Computed values

Q: What does PET-OMat-S (machine-learned potential) give for tetragonal K4IClBr2 in I-4 (remark: without LO-TO splitting)?
A: The highest-frequency Γ mode without LO–TO splitting is 136 cm⁻¹.

Q: What does GGA-PBEsol give for tetragonal InLa2MgN in P4/mmm (remark: without LO-TO splitting)?
A: The highest-frequency Γ mode without LO–TO splitting is 333 cm⁻¹.

Task: estimate the r²SCAN result for rhombohedral Si5GeSn4 in R3m (at 4 GPa) (remark: without LO-TO splitting).
Answer: highest-frequency Γ mode without LO–TO splitting 485 cm⁻¹

Q: What does r²SCAN give for tetragonal Ga3Ag2Ta in P4mm (remark: without LO-TO splitting)?
A: The highest-frequency Γ mode without LO–TO splitting is 202 cm⁻¹.

Task: estimate the MACE-MPA-0 (machine-learned potential) result for tetragonal HgNa2SiTe4 in I-42m (remark: without LO-TO splitting).
Answer: highest-frequency Γ mode without LO–TO splitting 316 cm⁻¹

Task: estimate the GGA-PBEsol result for NiMgGa in Amm2 (remark: without LO-TO splitting).
Answer: highest-frequency Γ mode without LO–TO splitting 360 cm⁻¹

Q: What does PET-OMat-S (machine-learned potential) give for tetragonal Sn2Ru in I4/mcm (+1.6% biaxial strain in the (100) plane, other dimensions held) (remark: without LO-TO splitting)?
A: The highest-frequency Γ mode without LO–TO splitting is 197 cm⁻¹.

Q: What does GGA-PBEsol give for hexagonal IrNaTe2 in P6_3/mmc (remark: without LO-TO splitting)?
A: The highest-frequency Γ mode without LO–TO splitting is 186 cm⁻¹.

Task: estimate the r²SCAN result for rhombohedral SnNa2TeO6 in R3 (+1% uniaxial strain along [0001]) (remark: without LO-TO splitting).
Answer: highest-frequency Γ mode without LO–TO splitting 676 cm⁻¹

Task: estimate the r²SCAN result for rhombohedral In3ScBN5 in R3m (remark: without LO-TO splitting).
Answer: highest-frequency Γ mode without LO–TO splitting 1180 cm⁻¹

Task: estimate the PET-OMat-S (machine-learned potential) result for hexagonal HgKRbP in P6_3mc (remark: without LO-TO splitting).
Answer: highest-frequency Γ mode without LO–TO splitting 153 cm⁻¹

Q: What does r²SCAN give for cubic SnSTe in F-43m (remark: without LO-TO splitting)?
A: The highest-frequency Γ mode without LO–TO splitting is 300 cm⁻¹.

Q: What does GGA-PBEsol give for trigonal Ag3HF2 in P-3m1 (remark: without LO-TO splitting)?
A: The highest-frequency Γ mode without LO–TO splitting is 477 cm⁻¹.

Task: estimate the WC result for orthorhombic YBa in Cmmm (remark: without LO-TO splitting).
Answer: highest-frequency Γ mode without LO–TO splitting 109 cm⁻¹

Task: estimate the r²SCAN result for Cd5ZnSSe5 in R3 (+1% biaxial strain in the (0001) plane, other dimensions held) (remark: without LO-TO splitting).
Answer: highest-frequency Γ mode without LO–TO splitting 261 cm⁻¹

Q: What does PET-OMAD-S (machine-learned potential) give for YSc4GaN6 in P-3m1 (remark: without LO-TO splitting)?
A: The highest-frequency Γ mode without LO–TO splitting is 648 cm⁻¹.

Task: estimate the r2SCAN+D4 result for monoclinic GaAgSe2O8 in C2/m (remark: without LO-TO splitting).
Answer: highest-frequency Γ mode without LO–TO splitting 965 cm⁻¹

Task: estimate the GGA-PBEsol result for trigonal In2B2PSb3 in P3m1 (remark: without LO-TO splitting).
Answer: highest-frequency Γ mode without LO–TO splitting 634 cm⁻¹

Task: estimate the r²SCAN result for rhombohedral SrAg4Sb2 in R-3m (remark: without LO-TO splitting).
Answer: highest-frequency Γ mode without LO–TO splitting 140 cm⁻¹

Q: What does HSE06+D3(BJ) give for MgNbVO2F8 in Cm (+2.4% uniaxial strain along [100]) (remark: without LO-TO splitting)?
A: The highest-frequency Γ mode without LO–TO splitting is 1177 cm⁻¹.

Q: What does LDA give for SbBiTeSe2 in Cm (remark: without LO-TO splitting)?
A: The highest-frequency Γ mode without LO–TO splitting is 180 cm⁻¹.
Measurements on SbBiTeSe2 (alloy, R-3m) find a highest zone-centre phonon of 186.6 cm⁻¹ (5 K, Raman).

Task: estimate the HSE06 result for Ba4SrTe5 in R-3m (+3.6% uniaxial strain along [0001], other dimensions held) (remark: without LO-TO splitting).
Answer: highest-frequency Γ mode without LO–TO splitting 141 cm⁻¹

Q: What does HSE06 give for V5Cu in Cmmm (remark: without LO-TO splitting)?
A: The highest-frequency Γ mode without LO–TO splitting is 314 cm⁻¹.

Q: What does GGA-PBEsol give for rhombohedral SnCdPb2Te4 in R-3m (remark: without LO-TO splitting)?
A: The highest-frequency Γ mode without LO–TO splitting is 130 cm⁻¹.

Q: What does HSE06 give for orthorhombic W3Ti in Immm (on the lattice of TiCr3) (remark: without LO-TO splitting)?
A: The highest-frequency Γ mode without LO–TO splitting is 448 cm⁻¹.

Task: estimate the SevenNet-l3i5 (machine-learned potential) result for MnPdCuGe2 in I-4m2 (remark: without LO-TO splitting).
Answer: highest-frequency Γ mode without LO–TO splitting 327 cm⁻¹

Task: estimate the r²SCAN result for rhombohedral In4BNP4 in R3m (on the lattice of Ga4BNP4) (remark: without LO-TO splitting).
Answer: highest-frequency Γ mode without LO–TO splitting 851 cm⁻¹

Q: What does N12 give for BaPdHgGa in R3m (remark: without LO-TO splitting)?
A: The highest-frequency Γ mode without LO–TO splitting is 158 cm⁻¹.

Q: What does r2SCAN+rVV10 give for Cu2MoBr6 in R-3 (remark: without LO-TO splitting)?
A: The highest-frequency Γ mode without LO–TO splitting is 225 cm⁻¹.

Task: estimate the GGA-PBEsol result for orthorhombic AlRu5W2 in Amm2 (remark: without LO-TO splitting).
Answer: highest-frequency Γ mode without LO–TO splitting 353 cm⁻¹

Q: What does GGA-PBEsol give for TiAgBr6 in P-1 (remark: without LO-TO splitting)?
A: The highest-frequency Γ mode without LO–TO splitting is 303 cm⁻¹.

Q: What does PET-OMat-S (machine-learned potential) give for Mg2Sc3Ag in P4/mmm (remark: without LO-TO splitting)?
A: The highest-frequency Γ mode without LO–TO splitting is 255 cm⁻¹.